First-principles data

DFT (r2SCAN) gives MgHCl (P6₃/mmc) (+2.25% biaxial strain in the (11-20) plane) a volume of 19.9 Å³/atom.
PBEsol+U gives SrCu2O2 (I41/amd) a volume of 14.3 Å³/atom.
PET-MAD-S 1.6 (machine-learned potential) predicts that Zr6CO2 (P-31m) has a volume of 16.2 Å³/atom.
PET-OMat-S (machine-learned potential) gives CaRhCoP2 (I-4m2) a volume of 15.1 Å³/atom.
SG4 predicts that Ir3AgCu4 (Pmm2) has a volume of 13.2 Å³/atom.
DFT (r2SCAN) predicts that Mg3HfTi2Cu6 (Cmmm) has a volume of 15.3 Å³/atom.
DFT-PBEsol gives La2RhPt3Pb4 (P-4m2) a volume of 23.6 Å³/atom.
PET-OMat-S (machine-learned potential) gives barium hafnium selenide (Ba₃Hf₂Se₇) (I4/mmm) a volume of 30.5 Å³/atom.
MS2 predicts that TaNbWMo (F-43m) (+1.5% uniaxial strain along [001]) has a volume of 16.6 Å³/atom.
DFT (r2SCAN) gives the Nb-Ru compound Nb₁₁Ru (Immm) (-1.5% uniaxial strain along [010]) a volume of 17.4 Å³/atom.
rev-vdW-DF2 predicts that F (I4/m) (at 2 GPa) has a volume of 13.1 Å³/atom.
DFT-PBEsol gives ordered Hf₀.₅Zr₀.₂₅Ti₀.₂₅N (C2/m) (+3% biaxial strain in the (100) plane) a volume of 11.4 Å³/atom.
MACE-MPA-0 (machine-learned potential) predicts that ordered PbSe₀.₅Te₀.₅ (P4/mmm) has a volume of 33.0 Å³/atom.
hybrid DFT (HSE06) predicts that Bi₂O₂Se (I4/mmm) (-0.75% uniaxial strain along [100]) has a volume of 18.3 Å³/atom. When unstrained Bi2O2Se (I4/mmm) is measured, the volume is 18.49 Å³/atom (diffraction).
GFN1-xTB (tight binding) gives copper silicide (Cu₈Si) (I4/mmm) a volume of 13.9 Å³/atom.
DFT (r2SCAN) gives Co3PtAl4 (Pmmm) a volume of 12.1 Å³/atom.
HSE06+D3 predicts that P (R-3m) has a volume of 28.5 Å³/atom. When P (Cmce) is measured, the volume is 19.03 Å³/atom (293 K, diffraction).
hybrid DFT (HSE06) gives MgCu₂SiSe₄ (I-42m) a volume of 22.2 Å³/atom. In the lab, MgCu2SiSe4 (Pmn21) shows a volume of 21.98 Å³/atom (293 K, diffraction).
DFT (r2SCAN) gives the Pd-Ni-Sn compound Pd₂NiSn (P4/mmm) a volume of 15.0 Å³/atom.
DFT (r2SCAN) gives the Cr-Ru-Ir-Ga compound CrRuIrGa (R3m) (-2% uniaxial strain along [1-100]) a volume of 13.3 Å³/atom.
rev-vdW-DF2 gives ordered HgSe₀.₇₅S₀.₂₅ (P-1) a volume of 26.7 Å³/atom.
DFT (r2SCAN) predicts that Zn₃STe₂ (C222) (-0.75% biaxial strain in the (001) plane) has a volume of 22.9 Å³/atom.
DFT-PBEsol gives the Ta-Nb compound Ta₄Nb₃ (P6/mmm) a volume of 18.0 Å³/atom.
DFT (r2SCAN) predicts that Mg2SeS (P-4m2) (-1% uniaxial strain along [100]) has a volume of 24.2 Å³/atom.